Calculated properties

crystal & symmetry & case & theory & result & experiment \\
\hline
K2AgAuCl5F & Fmm2 & - & DFT (PBEsol) & formation energy -1.17 eV/atom & - \\
titanium(II) selenide (TiSe) & P63/mmc, no. 194 & - & HSE06 hybrid DFT & density of states within about 0.2 eV of the Fermi level 0.344 states/eV per atom & - \\
zircon-type ytterbium orthoarsenate & - & - & r2SCAN meta-GGA & volume 12.5 Å³/atom & volume 12.64 Å³/atom (293 K, diffraction) \\
elemental nitrogen (N) & P63/mmc, no. 194 & at 0.5 GPa & HSE06+D3 & volume 19.7 Å³/atom & - \\
RuRh4Ni5 & P3m1, no. 156 & +2.25% biaxial strain in the (0001) plane, other dimensions held & DFT (PBEsol) & net magnetic moment 0.39 μB/atom & - \\
MnMoS4Cl & P4/nmm, no. 129 & - & rVV10 & bulk modulus 30 GPa & - \\
GaSc2N3 & Cmcm, no. 63 & Cmcm order with 67% unlike pairs & DFT (PBEsol) & volume 12.5 Å³/atom & - \\
Sc2PdRh & P4/mmm, no. 123 & - & DFT (PBEsol) & volume 16.8 Å³/atom & - \\
SrRhIrGe2 & I-4m2, no. 119 & +1.5% biaxial strain in the (110) plane & r2SCAN meta-GGA & density of states within about 0.2 eV of the Fermi level 0.246 states/eV per atom; energy relative to the unstrained cell 4.898 meV/atom; mean in-plane stress, positive in tension 2.801 GPa & - \\
PdNiInSn & P4mm, no. 99 & -3.6% uniaxial strain along [001], other dimensions held & DFT (PBEsol) & density of states within about 0.2 eV of the Fermi level 0.358 states/eV per atom; mean Fermi velocity 6.801 10⁵ m/s; energy relative to the unstrained cell 17.30 meV/atom; uniaxial stress, positive in tension -9.435 GPa & - \\
ScTaPt4Ga2 & P-6m2, no. 187 & at 3 GPa & DFT (PBEsol) & density of states within about 0.2 eV of the Fermi level 0.436 states/eV per atom & - \\
IrNiAg3Pt2 & Cm, no. 8 & on the lattice of IrNiCu2Ag3 & DFT (PBEsol) & net magnetic moment 0.15 μB/atom & - \\